{"compound": "Ni2Ga2Ge", "space_group": "P63/mmc", "method": "r²SCAN", "magnetic moment per atom [μB/atom]": 0.00}
{"compound": "Pb3Zr6N4 (0001)", "space_group": "P-6m2", "method": "r²SCAN", "γ_surf [J/m^2]": 0.09}
{"compound": "Y2Co3Ni", "space_group": "R-3m", "method": "r²SCAN", "maximum magnetic moment on an individual atom [Bohr magnetons]": 1.57, "net magnetization [T]": 0.39, "magnitude of the spin polarisation of the Fermi-level density of states [%]": 26, "energy of the lowest non-ferromagnetic order relative to the ferromagnetic state [meV per magnetic atom]": 5}
{"compound": "YZr8N9", "space_group": "I4/mmm", "method": "r²SCAN", "heat of formation [eV atom⁻¹]": -1.93}
{"compound": "BaPtSb", "space_group": "P6_3/mmc", "method": "r²SCAN", "heat of formation [eV atom⁻¹]": -1.09}
{"compound": "GaPaSe4", "space_group": "C2/m", "method": "r²SCAN", "magnetic moment per atom [μB/atom]": 0.00}
{"compound": "IrGa32As7P24", "space_group": "P-43m", "method": "r²SCANh", "heat of formation [eV atom⁻¹]": -0.49}
{"compound": "Ce4Ir3", "space_group": "I-43d", "method": "r²SCAN", "ρ [g/cc]": 11.26, "signed distance to the hull of all other phases (positive above) [meV per atom]": 3, "cohesive energy of the solid [eV atom⁻¹]": 6.09, "density of states at the Fermi level [per eV per atom]": 1.39}
{"compound": "La5Sb2Te2", "space_group": "I4/mmm", "method": "r²SCAN+rVV10", "ρ [g/cc]": 6.54, "signed distance to the hull of all other phases (positive above) [meV per atom]": 11, "cohesive energy of the solid [eV atom⁻¹]": 5.04, "density of states at the Fermi level [per eV per atom]": 0.54}
{"compound": "KYO2", "space_group": "P6_3/mmc", "method": "HSE", "cell volume per atom [Å³/atom]": 16.0}
{"compound": "Na11Zr24N36 (001)", "space_group": "Cm", "method": "r²SCAN", "γ_surf [J/m^2]": 1.44}
{"compound": "NaLa23V7O44(PO4)", "space_group": "Pm", "method": "HSE", "heat of formation [eV atom⁻¹]": -3.28}
{"compound": "Li5Ag4AuSc6In4O20 (111)", "space_group": "C2/m", "method": "r²SCAN", "remark": "may be polar", "γ_surf [J/m^2]": 1.18}
{"compound": "CsSc9Ir8Pt4Al5Te2", "space_group": "Pmmm", "method": "r²SCAN", "cell volume per atom [Å³/atom]": 18.8}
{"compound": "K3SbO3 (201)", "space_group": "P2_13", "method": "r²SCAN+rVV10", "γ_surf [J/m^2]": 0.48}
{"compound": "TiAg2Al5", "space_group": "P4/nmm", "method": "r²SCAN", "heat of formation [eV atom⁻¹]": -0.21}
{"compound": "Cd2ZnSe3", "space_group": "Cmc2_1", "measured": "Cd2ZnSe3 (alloy, P63mc): band gap 1.99 eV (295 K, photoluminescence)", "method": "HSE", "theoretical direct band gap [eV]": 1.75, "theoretical E_g^SOC [eV]": 1.62, "ρ [g/cc]": 5.42, "signed distance to the hull of all other phases (positive above) [meV per atom]": 4}
{"compound": "RbNbTe2", "space_group": "P6_3/mmc", "method": "r²SCAN+rVV10", "magnetic moment per atom [μB/atom]": 0.00}
{"compound": "Zr4PtC3", "space_group": "P6_3/mmc", "method": "r²SCAN", "B_0 [GPa]": 203}
{"compound": "ordered Sn0.1Ge0.9", "space_group": "P2_1", "method": "r²SCAN+rVV10", "modulus of elasticity in shear [GPa]": 51, "elastic modulus [GPa]": 123}
{"compound": "Ca4Bi2S7", "space_group": "R-3m", "system": "neutral S vacancy, S-rich", "method": "HSE06+D3", "defect formation enthalpy ΔH_f [eV]": 2.05}
{"compound": "LaSbS3", "space_group": "R3c", "method": "HSEsol", "theoretical direct band gap [eV]": 3.18, "theoretical E_g^SOC [eV]": 3.13, "ρ [g/cc]": 3.71, "signed distance to the hull of all other phases (positive above) [meV per atom]": 53}
{"compound": "NaAu3Zr2O6", "space_group": "C2/m", "method": "HSE", "theoretical bandgap energy [eV]": 2.96}
{"compound": "Pd3AgSn4", "space_group": "P6_3/mmc", "method": "r²SCAN", "theoretical bandgap energy [eV]": 0.00}
{"compound": "FeAlVO4", "space_group": "Imma", "method": "r²SCAN+rVV10", "maximum magnetic moment on an individual atom [Bohr magnetons]": 3.40, "net magnetization [T]": 0.33, "energy of the lowest non-ferromagnetic order relative to the ferromagnetic state [meV per magnetic atom]": -137}
{"compound": "Ti3WC4 (10-12)", "space_group": "P6_3/mmc", "method": "r²SCAN", "WF [eV]": 3.95}
{"compound": "Mg17Ga12", "space_group": "I-43m", "method": "r²SCAN", "B_0 [GPa]": 51}
{"compound": "InSb2Se", "space_group": "P-1", "method": "r²SCAN+rVV10", "cell volume per atom [Å³/atom]": 32.8}
{"compound": "Na2ZnSiSe3S", "space_group": "Pc", "method": "r²SCAN+rVV10", "ρ [g/cc]": 3.55, "signed distance to the hull of all other phases (positive above) [meV per atom]": 35, "cohesive energy of the solid [eV atom⁻¹]": 3.47}
{"compound": "K2HfO3", "space_group": "P6_3/mcm", "method": "r²SCAN", "heat of formation [eV atom⁻¹]": -2.75}
{"compound": "NiPbBi2", "space_group": "Pnma", "method": "GGA-PBEsol", "magnetic moment per atom [μB/atom]": 0.00}
{"compound": "SrZnSn2O6", "space_group": "P4_2/nmc", "method": "r²SCAN+rVV10", "magnetic moment per atom [μB/atom]": 0.00}